Computed values

Formula	Symmetry	Method	Remark	Volume [Å3/atom]	lab value
InSb	-	PET-MAD-S 1.6+D3(BJ) (machine-learned potential)	-	34.4	volume 34.12 Å³/atom (diffraction)
zinc-blende Si₀.₅Ge₀.₅	F-43m	DFT (LDA)	-	21.1	-
VB₂	Cmmm	MACE-MPA-0 (machine-learned potential)	-	7.8	VB2 (P6/mmm): volume 7.82 Å³/atom (diffraction)
ordered Hf₀.₇₅Zr₀.₂₅S₂	P-3m1	PBE+D3(BJ)	-	21.6	-
ordered MgS₀.₅Se₀.₅	P-4m2	PBE+D3(BJ)	-	24.0	-
ordered TlInI₀.₂₅Cl₀.₇₅Br	I4mm	DFT (LDA)	-	28.0	-
Pt3LiPd	P2/m	DFT-PBEsol	-	14.3	-
ordered PdGe₀.₅Si₀.₅	Pmn2₁	MACE-MPA-0 (machine-learned potential)	-	15.5	-
AuInTe₂	P3m1	MACE-MPA-0 (machine-learned potential)	-	36.0	-
kesterite-type Cu₂ZnSiSe₄	-	DFT-PBE	-	21.9	-
SrMg	Pm-3m	PET-OMAD-S (machine-learned potential)	-	35.1	-
AgZr2	I4/mmm	EAM (force field)	doubtful: it relaxed to a cell whose proportions differ from the given one's by over 8%	21.4	volume 21.08 Å³/atom (diffraction)
Ti₂NbN₃	I4/mmm	PET-OMAD-S (machine-learned potential)	-	9.7	-
Ag	-	DFT-PBE	-	17.8	volume 17.05 Å³/atom (293 K, diffraction)
SnTi₃O₈	P3m1	DFT-PBE	-	26.0	-
β-Bi₂O₃	-	DFT-PBEsol	-	16.8	volume 16.91 Å³/atom (diffraction)
ZrRuSi	P-62m	MACE-MPA-0 (machine-learned potential)	-	16.2	volume 15.78 Å³/atom (diffraction)
Bi4Sb2Te9	C2/m	rVV10	-	35.7	-
Ga₂NAs	P-4m2	SevenNet-0 (machine-learned potential)	-	17.4	-
PtPdSi₂	Pmc2₁	DFT-PBEsol	-	14.7	-
Mg4Cd2P2ICl5	I4/mmm	PET-OMat-S (machine-learned potential)	-	23.0	-
α-HgI₂	P4₂/nmc	r2SCAN+D3(BJ)	-	40.9	volume 39.46 Å³/atom (diffraction)
C54-TiSi₂	-	DFT-PBE	-	14.2	volume 14.14 Å³/atom (diffraction)
Al₅BO	C2	DFT-r2SCAN	-	17.9	-